Cs2TlVF6 (Fm-3m): theory against experiment

Density. Calculations give 5.36 g/cm³ with r²SCAN+U, 5.37 g/cm³ with DFT-r2SCAN and 5.1 g/cm³ with DFT-PBE. Measurements give 5.38 g/cm³ (elpasolite, powder).

Lattice constant a. Calculations give 9.375 Å with DFT-PBE. Experiment gives 9.233 Å (cubic elpasolite).

Volume. Calculations give 19.62 Å³/atom with DFT-r2SCAN, 20.86 Å³/atom with PET-OMat-S (machine-learned potential), 20.6 Å³/atom with DFT-PBE and 19.66 Å³/atom with r²SCAN+U. Experiment gives 19.68 Å³/atom (diffraction).